crystal	space group	observed	method	result
orthorhombic Ac2MnCrO6	Cmmm	-	r2SCAN+U	plasma frequency 0.65 eV; RMS Fermi velocity 2.12 ×10⁵ m/s; product of electrical resistivity ρ and carrier mean free path λ 267 ×10⁻¹⁶ Ω m²; plasma frequency along the direction where it is lowest 0.51 eV; ωp,max 0.81 eV; product of bulk resistivity and mean free path (ρ0λ) along the optimal axis 168 ×10⁻¹⁶ Ω m²
rhombohedral Zr2Co3Ge	R-3m	-	r2SCAN	plasma frequency 3.84 eV; RMS Fermi velocity 3.64 ×10⁵ m/s; product of electrical resistivity ρ and carrier mean free path λ 13.0 ×10⁻¹⁶ Ω m²; plasma frequency along the direction where it is lowest 3.05 eV; ωp,max 5.07 eV; product of bulk resistivity and mean free path (ρ0λ) along the optimal axis 8.20 ×10⁻¹⁶ Ω m²
orthorhombic Lu5Au2Te2	Cmce	-	r2SCAN+rVV10	plasma frequency 1.60 eV; RMS Fermi velocity 1.83 ×10⁵ m/s; product of electrical resistivity ρ and carrier mean free path λ 38.5 ×10⁻¹⁶ Ω m²; plasma frequency along the direction where it is lowest 0.95 eV; ωp,max 1.95 eV; product of bulk resistivity and mean free path (ρ0λ) along the optimal axis 26.5 ×10⁻¹⁶ Ω m²
rhombohedral Ca2BiSb	R3m	-	r2SCAN+rVV10	plasma frequency 0.56 eV; RMS Fermi velocity 2.08 ×10⁵ m/s; product of electrical resistivity ρ and carrier mean free path λ 363 ×10⁻¹⁶ Ω m²; plasma frequency along the direction where it is lowest 0.45 eV; ωp,max 0.73 eV; product of bulk resistivity and mean free path (ρ0λ) along the optimal axis 227 ×10⁻¹⁶ Ω m²
orthorhombic TiVMn	Imma	-	r2SCAN	plasma frequency 2.78 eV; RMS Fermi velocity 3.21 ×10⁵ m/s; product of electrical resistivity ρ and carrier mean free path λ 23.5 ×10⁻¹⁶ Ω m²; plasma frequency along the direction where it is lowest 2.38 eV; ωp,max 2.99 eV; product of bulk resistivity and mean free path (ρ0λ) along the optimal axis 20.3 ×10⁻¹⁶ Ω m²
Ca6Sn2P	P-62m	-	r2SCAN	plasma frequency 1.54 eV; RMS Fermi velocity 2.73 ×10⁵ m/s; product of electrical resistivity ρ and carrier mean free path λ 62.1 ×10⁻¹⁶ Ω m²; plasma frequency along the direction where it is lowest 1.39 eV; ωp,max 1.79 eV; product of bulk resistivity and mean free path (ρ0λ) along the optimal axis 51.7 ×10⁻¹⁶ Ω m²
cubic ScHfNi4	F-43m	-	r2SCAN	plasma frequency 3.52 eV; RMS Fermi velocity 3.05 ×10⁵ m/s; product of electrical resistivity ρ and carrier mean free path λ 13.2 ×10⁻¹⁶ Ω m²
tetragonal MgRh14Ir	P4/mmm	-	r2SCAN	plasma frequency 5.93 eV; RMS Fermi velocity 4.12 ×10⁵ m/s; product of electrical resistivity ρ and carrier mean free path λ 6.47 ×10⁻¹⁶ Ω m²; plasma frequency along the direction where it is lowest 5.50 eV; ωp,max 6.13 eV; product of bulk resistivity and mean free path (ρ0λ) along the optimal axis 6.21 ×10⁻¹⁶ Ω m²
tetragonal CaSc2Ga3	P4/mmm	-	r2SCAN	plasma frequency 3.72 eV; RMS Fermi velocity 4.32 ×10⁵ m/s; product of electrical resistivity ρ and carrier mean free path λ 18.2 ×10⁻¹⁶ Ω m²; plasma frequency along the direction where it is lowest 2.34 eV; ωp,max 4.25 eV; product of bulk resistivity and mean free path (ρ0λ) along the optimal axis 14.3 ×10⁻¹⁶ Ω m²
La4N2BrCl	P-6m2	-	r2SCAN	plasma frequency 2.07 eV; RMS Fermi velocity 4.28 ×10⁵ m/s; product of electrical resistivity ρ and carrier mean free path λ 54.8 ×10⁻¹⁶ Ω m²; plasma frequency along the direction where it is lowest 0.71 eV; ωp,max 2.48 eV; product of bulk resistivity and mean free path (ρ0λ) along the optimal axis 39.1 ×10⁻¹⁶ Ω m²
hexagonal TiCoGa	P-62m	-	r2SCAN	plasma frequency 2.00 eV; RMS Fermi velocity 2.04 ×10⁵ m/s; product of electrical resistivity ρ and carrier mean free path λ 27.0 ×10⁻¹⁶ Ω m²; plasma frequency along the direction where it is lowest 1.77 eV; ωp,max 2.40 eV; product of bulk resistivity and mean free path (ρ0λ) along the optimal axis 19.6 ×10⁻¹⁶ Ω m²
SrAuGe	Pmmm	-	r2SCAN	plasma frequency 4.13 eV; RMS Fermi velocity 6.11 ×10⁵ m/s; product of electrical resistivity ρ and carrier mean free path λ 19.3 ×10⁻¹⁶ Ω m²; plasma frequency along the direction where it is lowest 3.28 eV; ωp,max 4.59 eV; product of bulk resistivity and mean free path (ρ0λ) along the optimal axis 16.7 ×10⁻¹⁶ Ω m²
tetragonal Ce2SnO2	I4/mmm	-	r2SCAN	plasma frequency 2.46 eV; RMS Fermi velocity 3.16 ×10⁵ m/s; product of electrical resistivity ρ and carrier mean free path λ 34.8 ×10⁻¹⁶ Ω m²; plasma frequency along the direction where it is lowest 0.54 eV; ωp,max 2.99 eV; product of bulk resistivity and mean free path (ρ0λ) along the optimal axis 24.3 ×10⁻¹⁶ Ω m²
tetragonal Sc3CuAu2	P4/mmm	-	r2SCAN	plasma frequency 5.26 eV; RMS Fermi velocity 5.76 ×10⁵ m/s; product of electrical resistivity ρ and carrier mean free path λ 10.7 ×10⁻¹⁶ Ω m²; plasma frequency along the direction where it is lowest 4.76 eV; ωp,max 5.49 eV; product of bulk resistivity and mean free path (ρ0λ) along the optimal axis 9.42 ×10⁻¹⁶ Ω m²
B20 RhSi	-	plasma energy 1.39 eV (give or take 0.08, from 10 to 295 K, by optical reflectivity, on a single crystal)	r2SCAN	plasma frequency 1.44 eV; RMS Fermi velocity 2.85 ×10⁵ m/s; product of electrical resistivity ρ and carrier mean free path λ 77.2 ×10⁻¹⁶ Ω m²
cubic MgTiPdAu	F-43m	-	r2SCAN	plasma frequency 4.91 eV; RMS Fermi velocity 4.47 ×10⁵ m/s; product of electrical resistivity ρ and carrier mean free path λ 9.61 ×10⁻¹⁶ Ω m²
monoclinic Ba2ZnSn2	C2/m	-	r2SCAN	plasma frequency 0.94 eV; RMS Fermi velocity 4.75 ×10⁵ m/s; product of electrical resistivity ρ and carrier mean free path λ 280 ×10⁻¹⁶ Ω m²; plasma frequency along the direction where it is lowest 0.71 eV; ωp,max 1.22 eV; product of bulk resistivity and mean free path (ρ0λ) along the optimal axis 174 ×10⁻¹⁶ Ω m²
LaRhSn5	P4/mmm	-	r2SCAN	plasma frequency 4.19 eV; RMS Fermi velocity 5.40 ×10⁵ m/s; product of electrical resistivity ρ and carrier mean free path λ 16.8 ×10⁻¹⁶ Ω m²; plasma frequency along the direction where it is lowest 3.68 eV; ωp,max 4.43 eV; product of bulk resistivity and mean free path (ρ0λ) along the optimal axis 15.5 ×10⁻¹⁶ Ω m²
orthorhombic Ba5Ga2	Ibam	-	r2SCAN	plasma frequency 0.64 eV; RMS Fermi velocity 1.65 ×10⁵ m/s; product of electrical resistivity ρ and carrier mean free path λ 227 ×10⁻¹⁶ Ω m²; plasma frequency along the direction where it is lowest 0.59 eV; ωp,max 0.67 eV; product of bulk resistivity and mean free path (ρ0λ) along the optimal axis 199 ×10⁻¹⁶ Ω m²
Cu4NiS4	I-42m	-	r2SCAN	plasma frequency 2.19 eV; RMS Fermi velocity 2.20 ×10⁵ m/s; product of electrical resistivity ρ and carrier mean free path λ 26.0 ×10⁻¹⁶ Ω m²; plasma frequency along the direction where it is lowest 1.95 eV; ωp,max 2.30 eV; product of bulk resistivity and mean free path (ρ0λ) along the optimal axis 23.3 ×10⁻¹⁶ Ω m²
rhombohedral Ca4PdAu2	R-3m	-	r2SCAN	plasma frequency 3.50 eV; RMS Fermi velocity 4.39 ×10⁵ m/s; product of electrical resistivity ρ and carrier mean free path λ 20.3 ×10⁻¹⁶ Ω m²; plasma frequency along the direction where it is lowest 3.49 eV; ωp,max 3.52 eV; product of bulk resistivity and mean free path (ρ0λ) along the optimal axis 19.4 ×10⁻¹⁶ Ω m²
tetragonal Ca2Pd4AlSi3	P-4m2	-	r2SCAN	plasma frequency 5.08 eV; RMS Fermi velocity 5.99 ×10⁵ m/s; product of electrical resistivity ρ and carrier mean free path λ 11.8 ×10⁻¹⁶ Ω m²; plasma frequency along the direction where it is lowest 4.33 eV; ωp,max 5.42 eV; product of bulk resistivity and mean free path (ρ0λ) along the optimal axis 10.0 ×10⁻¹⁶ Ω m²
tetragonal Y5Zr4Co4	I4/m	-	r2SCAN	plasma frequency 2.10 eV; RMS Fermi velocity 2.46 ×10⁵ m/s; product of electrical resistivity ρ and carrier mean free path λ 28.9 ×10⁻¹⁶ Ω m²; plasma frequency along the direction where it is lowest 1.60 eV; ωp,max 2.85 eV; product of bulk resistivity and mean free path (ρ0λ) along the optimal axis 17.2 ×10⁻¹⁶ Ω m²
Mn3FeGe2	Ibam	-	r2SCAN	plasma frequency 2.82 eV; RMS Fermi velocity 2.48 ×10⁵ m/s; product of electrical resistivity ρ and carrier mean free path λ 17.3 ×10⁻¹⁶ Ω m²; plasma frequency along the direction where it is lowest 1.22 eV; ωp,max 3.39 eV; product of bulk resistivity and mean free path (ρ0λ) along the optimal axis 12.7 ×10⁻¹⁶ Ω m²